monoclinic BaSrMo2O8 (C2/c) was studied in HSE06 hybrid DFT, where its calculated Eg (direct) equals 6.11 eV, its mass per unit volume equals 3.72 g/cm³ and its decomposition energy (negative if stable) equals 45 meV/atom. Experimentally, BaSrMo2O8 (alloy, I41/a) has a band gap of 4.71 eV (nanostructure, UV-visible absorption).